Computed values

As measured, Zr2Fe (I4/mcm) has a volume of 19.01 Å³/atom (diffraction). With DFT-LDA, we obtain for Zr2Fe in I4/mcm, No. 140 a volume of 17.5 Å³ per atom.
In experiments on Al4C3 (R-3m), the volume is 11.42 Å³/atom (diffraction). Calculations on rhombohedral tetraaluminium tricarbide with GGA-PBE yield a volume of 11.7 Å³ per atom.
Calculations on TaWN2 in Imm2, No. 44 with GGA-PBEsol yield a formation energy of -0.83 eV per atom.
In experiments on unstrained Be2C (Fm-3m), the volume is 6.77 Å³/atom (diffraction). With rSCAN, we obtain for antifluorite diberyllium carbide (+1.6% uniaxial deformation along [111]) a volume of 6.8 Å³ per atom.
Calculations on Cd2SSe in P-4m2, No. 115 with WC yield a mean electron effective mass of 0.07 electron masses.
Calculations on Ga3AlSb4 in P-43m, No. 215 with PET-MAD-S 1.6 (machine-learned potential) yield a mean lattice thermal conductivity at 300 K of 40.31 W/(m K) and a mean lattice thermal conductivity at 300 K with a single isotope of each element of 41.06 W/(m K).
As measured, CdS (P63mc) at ambient pressure has a hole mass of 0.81 m_e (300 K). Calculations on wurtzite CdS in P63mc (at 6 GPa) with PBE+D3 yield a hole mass (harmonic mean over directions) of 0.362 m_e.
Calculations on LiRuGa2 in Fm-3m with revTPSS yield a density of states within about 0.2 eV of the Fermi level of 0.414 states/eV per atom and a mean Fermi velocity of 7.126 10⁵ m/s.